Simulation summary

r²SCAN gives trigonal Al1 O3 Ti1 (P3m1) (P = 4.5 GPa) a volume of 10 Å³ per atom. DFT-LDA gives Sr2H3I (P-3m1) (-2% uniaxial strain along [1-100]) (remark: doubtful) a mean electron effective mass of 0.60 electron masses. PBE+D4 predicts that a two-dimensional (2D) nanosheet of gallium(III) nitride (GaN) has an ionization potential of 5.3 eV. GGA-PBE gives cubic As6 Ge5 Ni3 (I$\bar{4}$3m) a volume of 19 Å³ per atom. Measurements on K2SeBr6 (Fm-3m) find a volume of 30.91 Å³/atom (diffraction). PET-OMat-S (machine-learned potential) predicts that cubic potassium hexabromoselenate (K$_{2}$SeBr$_{6}$) (Fm$\bar{3}$m) has a volume of 34 Å³ per atom. GGA-PBEsol gives hexagonal ordered Ge$_{1.5}$Si$_{1.5}$N$_{4}$ (P$\bar{6}$) (under biaxial strain of +1.6% in the (0001) plane) a volume of 12 Å³ per atom. SevenNet-l3i5 (machine-learned potential) predicts that a two-dimensional (2D) nanosheet of Se1 Te1 W1 has a lowest optical phonon at the zone centre (negative if imaginary) of 94.71 cm⁻¹. Measurements on Sc2O3 (body-centred cubic, Ia-3) find a density of 3.864 g/cm³. GGA-PBEsol predicts that rhombohedral scandia (Sc$_{2}$O$_{3}$) (R$\bar{3}$) has a density of 3.775 g/cm³, a mean distance to the nearest neighbour of 2.051 Å, a lattice constant a of 5.360 Å, a lattice constant c of 14.63 Å and a shortest distance from Sc to another atom of 2.036 Å. revPBE predicts that MnFeAuAl (F-43m) (remark: doubtful) has a density of states within about 0.2 eV of the Fermi level of 0.384 states/eV per atom and a spin polarisation near the Fermi level of 57.39 %. As measured, GaSe (P63/mmc) has a band gap of 2.0 eV. HSE06@PBE predicts that β-GaSe (P63/mmc) has a calculated band gap of 1.6 eV. HSE06@PBE predicts that TaNbO5 (Pmc21) has a calculated smallest direct gap of 4.638 eV. DFT-LDA predicts that orthorhombic Cd1 O7 Zn6 (Imm2) ((010)-plane biaxial strain: +2.4%, cell clamped out of plane) has a calculated band gap of 0.2 eV. GGA-PBEsol gives tetragonal Be12 Co1 (I4/mmm) (under biaxial strain of -1.5% in the (001) plane) a volume of 8 Å³ per atom. DFT-LDA predicts that monoclinic B2 Ga1 N2 P1 (Cm) has a lowest optical phonon at the zone centre (negative if imaginary) of -72.45 cm⁻¹. GGA-PBEsol gives monoclinic Br1 Cd1 Ga1 Se2 (P2/m) a lattice constant a of 4.483 Å, a lattice constant b of 3.683 Å, a lattice constant c of 8.080 Å, a density of 5.299 g/cm³, a mean distance to the nearest neighbour of 2.601 Å and a β of the conventional cell of 99.44 °. r2SCAN+rVV10 predicts that KBi2 (Fd-3m) has a volume of 36 Å³ per atom.